DFT results

HSEsol run on tin dioxide, sheet finished: computed band gap = 4.30 eV
DFT-PBEsol run on Ge2SnS2Te (#44) finished: density = 5.432 g/cm³, mean distance to the nearest neighbour = 2.676 Å, lattice constant a = 3.976 Å, lattice constant b = 5.703 Å, lattice constant c = 12.29 Å, mean distance from the Ge site to its 6 nearest neighbours = 2.829 Å
rev-vdW-DF2 run on YInN2 (#166) finished: computed smallest direct gap = 1.708 eV
DFT-PBEsol run on ordered Mg0.75Zn0.25Te0.875Se0.125 (#44), -2.25% biaxial strain parallel to (001) finished: longest distance from Mg to its first shell of neighbours = 3.070 Å, strain normal to the (001) plane = 3.080 %
DFT-PBE run on AlBN2 (#115) finished: volume = 8.2 Å³/atom
WC run on Al6P5As (#21) finished: formation energy = -0.57 eV/atom
DFT-r2SCAN run on BaSnO2 (R3m) (remark: doubtful: it includes the strain energy of another functional's geometry) finished: formation energy = -1.96 eV/atom
DFT-r2SCAN run on PbSi3C2Ge2 (Cmm2) finished: longest distance from Pb to its first shell of neighbours = 2.691 Å
DFT-PBE run on γ-TiCu, under uniaxial strain of +0.8% in the [100] direction finished: computed band gap = 0.00 eV
DFT (LDA) run on cadmium oxide (#129) finished: volume = 13.1 Å³/atom; vs expt.: CdO (Fm-3m): volume = 12.95 Å³/atom (diffraction)
MS2 run on PtCu3 (#166) (remark: doubtful: it includes the strain energy of another functional's geometry) finished: formation energy = -0.06 eV/atom; vs expt.: PtCu3 (Pm-3m): formation enthalpy = -43.19 kJ/mol (powder, direct synthesis calorimetry)
SevenNet-0+D3(BJ) (machine-learned potential) run on ordered CsCuCl1.5Br1.5 (#8) (remark: without LO-TO splitting) finished: highest zone-center phonon frequency = 222 cm-1
DFT-PBEsol run on Sn2GeAs4 (P21/m) finished: volume = 29.6 Å³/atom
DFT-PBEsol run on Sr2AgGaO4 (#123) finished: mean electron effective mass = 0.27 m_e
PET-MAD-S 1.6+D3(BJ) (machine-learned potential) run on TiSiC2 (P63mc) finished: bulk modulus = 187 GPa
DFT-PBEsol run on ordered Cd0.25Mg0.5Zn0.25S0.75Se0.25 (#8), +1.2% biaxial strain parallel to (001) finished: mean electron effective mass = 0.19 m_e
DFT-PBEsol run on ordered Hf0.5Zr0.5N (#123), lattice fixed to that of HfTiN2 finished: density of states within about 0.2 eV of the Fermi level = 0.272 states/eV per atom, mean Fermi velocity = 11.06 10⁵ m/s
DFT-r2SCAN run on Fe2Co3Ni3 (#69) finished: density of states within about 0.2 eV of the Fermi level = 0.646 states/eV per atom, spin polarisation near the Fermi level = -63.40 %, largest spin moment on one atom = 3.023 μB
DFT-r2SCAN run on Bi2SeTe2, sheet, uniaxial strain εyy = -1%, y in-plane and ⊥ shortest lattice vector (remark: doubtful) finished: electron affinity = 4.82 eV
DFT-PBE run on 2H-silver indium oxide (#194) finished: volume = 15.4 Å³/atom; vs expt.: AgInO2 (R-3m): volume = 14.63 Å³/atom (diffraction)
HSEsol run on ordered PbZr0.5Hf0.5O3 (#123) finished: computed band gap = 3.39 eV
rev-vdW-DF2 run on ordered PbS0.25Se0.75 (#6), at a pressure of 2 GPa finished: volume = 27.1 Å³/atom
PBE+D3(BJ) run on ordered MgGe0.5Sn0.5N2 (#7), +2% biaxial strain in (001), no Poisson relaxation finished: hole mass (harmonic mean over directions) = 0.517 m_e, energy relative to the unstrained cell = 9.782 meV/atom, mean in-plane stress, positive in tension = 5.976 GPa
optB88-vdW run on WVSeTe3 (P3m1), on the lattice of WMoSeTe3 (remark: doubtful) finished: density of states within about 0.2 eV of the Fermi level = 0.247 states/eV per atom, spin polarisation near the Fermi level = -43.48 %